Calculated properties

rhombohedral Cs3RbCdCr3Br12 (space group #148) by HSE06 → calculated band gap 1.02 eV
Ca2SnSiTe6 (space group C2/m) by r²SCAN → calculated band gap 0.00 eV
tetragonal PbMg2O4 (space group #91) by HSEsol → calculated band gap 3.09 eV
hexagonal CaGa2P2 (space group #194) by DD-RSH-CAM with spin-orbit coupling → calculated band gap 0.76 eV
rhombohedral Ba6Ni3Sc2IrO18 (space group #166) by HSE06 → calculated band gap 1.93 eV
NpBN (space group Cmcm), no spin by r²SCAN → calculated band gap 0.00 eV
triclinic C21N (space group #2) by HSE06 → calculated band gap 0.23 eV
rhombohedral CuVO3 (space group #161) by r²SCAN+U+rVV10 → calculated band gap 0.94 eV
Hf3WN6 (space group Pna21) by r²SCAN → calculated band gap 1.51 eV
monoclinic CoGe2S4 (space group #5) by r²SCAN → calculated band gap 0.70 eV
monoclinic BiCu4O3 (space group #12), spin-restricted by r²SCAN+rVV10 → calculated band gap 0.00 eV
pilsenite (Bi4Te3) (space group R-3m) by HSE06 with spin-orbit coupling → calculated band gap 0.00 eV
triclinic AsTeS (space group #2) by optB86b-vdW → calculated band gap 0.00 eV
AgInO(AsO4) (space group P-1) by r²SCAN+rVV10 → calculated band gap 0.88 eV
orthorhombic MoPO4 (space group #62) by HSE06 → calculated band gap 3.03 eV
monoclinic Ag2RhHfO5 (space group #4) by r²SCAN → calculated band gap 0.00 eV
orthorhombic P3O7 (space group #62) by HSE06 → calculated band gap 7.14 eV
orthorhombic MnC6S (space group #38) by r²SCAN+rVV10 → calculated band gap 0.00 eV
tetragonal Al2MoO6 (space group #132) by r²SCAN → calculated band gap 3.75 eV
trigonal iridium ditelluride (space group #164), spin-restricted by r²SCAN+rVV10 → calculated band gap 0.00 eV [lab value: IrTe2 (C2/m): band gap = 0 eV (a metal, no gap)]
CsVN2 (space group Fd-3m) by HSE06 → calculated band gap 1.28 eV
tetragonal Hf2Pd (space group #139), spin-restricted by r²SCAN → calculated band gap 0.00 eV
cubic TiIrP (space group #216) by HSEsol → calculated band gap 1.80 eV
monoclinic Ba2SrFeN3 (space group #6) by r²SCAN → calculated band gap 0.09 eV
MgFeCu2 (space group R3m) by r²SCAN → calculated band gap 0.00 eV
YIF8 (space group P1) by r²SCAN+rVV10 → calculated band gap 5.04 eV
orthorhombic TiSn3 (space group #64), spin-restricted by r²SCAN → calculated band gap 0.00 eV
tetragonal Mg2BiI (space group #122) by HSE06 → calculated band gap 1.55 eV
monoclinic TlFeO2 (space group #4) by HSE06 → calculated band gap 3.07 eV
cubic CsInCl3 (space group #225) by HSEsol → calculated band gap 2.18 eV [lab value: CsInCl3 (charge-ordered distorted double perovskite, I4/m): optical gap = 2.9 eV (300 K, optical absorbance in diamond anvil cell)]
InSe (space group C2/m) by DD-r²SCANH with spin-orbit coupling → calculated band gap 2.38 eV [lab value: InSe (phase not stated): band gap = 1.2 eV (direct, bulk)]
tetragonal manganese monogermanide (space group #123) by r²SCAN → calculated band gap 0.00 eV [lab value: MnGe (P213): band gap = 0 eV (a metal, no gap)]